ScPS in Pnma by r2SCAN → modulus of rigidity 70 GPa, Young's modulus 171 GPa
ZnSc3C in Pm-3m by r2SCAN → formation enthalpy -0.5 eV per atom
Tl2TeCl6 in Fm-3m by r2SCAN+rVV10 → mean atomic volume 28 Å³ per atom; vs measured: volume = 28.68 Å³/atom (diffraction)
(001)-oriented CsSi3BP4 surface in P2_1/m by r2SCAN+rVV10 → semilocal ionisation potential IP = E_vac − EV 1.54 eV, electron affinity at the semilocal level -0.12 eV
Mo5In2O10 in P-1 by r2SCAN → formation enthalpy -1.9 eV per atom
CoSm2La in Pnma, interstitial H atom by r2SCAN (remark: 4f moments left out) → binding energy of an extra hydrogen atom to the host lattice 0.89 eV, relaxation volume Ω_rel of an interstitial hydrogen atom 1.6 Å³, Δμ_tot of the cell upon incorporation of a single H atom 0.76 Bohr magnetons
NiSi2 (nickel disilicide) in Fm-3m, slab: large by RPBE (remark: +0.10 eV on another face) → H adsorption energy (RPBE) -0.16 eV
UVO3(AsO4)(SeO4) in P-1 by r2SCAN → ε_elec from r2SCAN 3.38
Ti2TaNbC4 in I-4m2, dilute Cu solute by PBEsol → enthalpy of solution of Cu 2.86 eV, Cu solution enthalpy at saturation 2.86 eV, volume change per Cu solute atom 8.6 Å³, change in heat of solution ΔH_sol on going from the elemental reference to saturation 0.00 eV
Gd2CaO4 in Fd-3m by r2SCAN → total magnetic moment per atom 0.0 μB per atom